PW91 predicts that the (010) facet of monoclinic ordered Sb$_2$S$_{1.5}$Te$_{1.5}$ (C2/m, #12) (film 6.1 angstroms in thickness) has an ionisation energy of 4.50 eV.
PBEsol gives monoclinic SnPbSi$_4$C$_3$Ge$_3$ (Cm, #8) a D$_{calc}$ of 5.695 g/cm^3, a mean nearest-neighbor separation of 2.081 angstrom, a lattice constant a of 15.95 angstrom, a lattice parameter b of 3.413 angstrom, a c of 7.769 angstrom and a conventional unit-cell parameter β of 107.4 °.
r²SCAN gives the (11$\bar{2}$0) facet of rhombohedral GaAlNAs (R3m, #160) (film 3.6 angstroms in thickness) an electron affinity of 3.34 eV.
HSE06 predicts that the (11$\bar{2}$0) facet of rhombohedral ordered Sc$_{0.5}$Al$_{0.5}$N (R3m, #160) (film 9.8 angstroms in thickness) has an electron affinity of 1.88 eV.
PBE gives tetragonal SrTiO3 (I4/mcm) a volume of 12.3 Å^3/atom. Experiment gives it a volume of 11.84 Å³/atom (diffraction).
PET-OMat-S (machine-learned potential) gives the (11$\bar{2}$0) facet of trigonal SrZn$_2$Sb$_2$ (P$\bar{3}$m1, #164) (film 6.8 angstroms in thickness) a surface formation energy of 0.38 J m⁻².
r²SCAN predicts that the (100) facet of tetragonal LaSH (P4/nmm, #129) (film 16.3 angstroms in thickness) has an ionisation energy of 3.87 eV.
LDA gives the (100) surface of TiWGe2Si2 (C2) (4.2 Å film) an E$_{vac}$ − E$_F$ of 4.87 eV.
r²SCAN predicts that rhombohedral LiAg$_3$O$_2$ (R$\bar{3}$m, #166) has a C44 of 6.18 GPa.
PBEsol predicts that an antimony substitutional on germanium (SbGe) in tetragonal ordered W$_{0.5}$Mo$_{0.5}$Ge$_{0.5}$Si$_{1.5}$ (P4mm, #99) (1 in every 4 substituted) has a lattice constant a of 3.245 angstrom, a c of 7.996 angstrom, a mean dopant-site bond length (CN = 10) of 2.738 angstrom and a lattice volume change on a per-atom basis of 2.268 %.
PBE+D3 predicts that the (0001) facet of beta-Ge$_3$N$_4$ (film 4.7 angstroms in thickness) has an ionisation energy of 6.06 eV.
PBE gives the (11$\bar{2}$0) facet of trigonal Cd$_2$ZnSeTe$_2$ (P3m1, #156) (film 8.8 angstroms in thickness) an ionisation energy of 5.33 eV.
WC predicts that the (001) facet of fcc Co (film 5.2 angstroms in thickness) has a DOS within ~0.2 eV of E$_F$ of 1.487 states/eV per atom, an electron spin polarization in an energy window around E$_F$ of -78.83 % and a max. atomic spin moment m$_s$ of 1.878 μB.
PBE gives a sheet of C (remark: doubtful) an E$_{vac}$ − E$_F$ of 4.25 eV.
PW91 gives tetragonal Sr$_2$RuNbO$_6$ (I4/m, #87) a DOS within ~0.4 eV of E$_F$ of 0.297 states/eV per atom, an electron spin polarization in an energy window around E$_F$ of -62.45 % and a max. atomic spin moment m$_s$ of 0.738 μB.
HSE06 predicts that monoclinic ordered SnSe$_{0.75}$S$_{1.25}$ (Cm, #8) has a computed E$_g$ (direct) of 1.791 eV. In the lab, SnSe0.75S1.25 (alloy, P-3m1) shows an optical gap of 1.71 eV (300 K, piezoreflectance).
PBEsol gives a zinc substitutional on indium (ZnIn) in monoclinic ScInSi$_2$O$_7$ (C2, #5) (1 in every 4 substituted) a substitution energy of 2.79 eV.
BLYP predicts that the (010) surface of Ta2O5 (Cmmm) (19.5 Å film) (remark: doubtful: it includes the strain energy of another functional's geometry) has a surface formation energy of 0.42 J m⁻².
PBEsol gives a carbon substitutional on nitrogen (CN) (next to 4 Hf and 2 Zr) in orthorhombic ordered Hf$_{0.5}$Zr$_{0.5}$N (Pmma, #51) (1 in every 16 substituted) a substitution energy of 2.11 eV.
r²SCAN+D3(BJ) predicts that Si substituting for Sb in Mg6GaSb (Pmm2) (1 in 4) (remark: doubtful: it includes the strain energy of another functional's geometry) has a substitution energy of 0.67 eV.
r²SCAN predicts that the (010) facet of monoclinic IrCu$_5$Al$_4$ (C2/m, #12) (film 8.0 angstroms in thickness) has a DOS within ~0.2 eV of E$_F$ of 0.412 states/eV per atom.
PBE predicts that the (100) facet of orthorhombic MoCrO$_4$ (Cmmm, #65) (film 6.5 angstroms in thickness) (remark: not the ground state) has a surface formation energy of 0.83 J m⁻².
HSE06@PBE predicts that TeO3 (Pnma) has a computed energy gap of 2.42 eV. When TeO3 (R-3c) is measured, the optical gap is 3.1 eV (at an unstated temperature, by diffuse reflectance).
r²SCAN predicts that orthorhombic ordered Cd$_{0.2}$Hg$_{0.8}$S (Imm2, #44) has a volume of 26.0 Å^3/atom.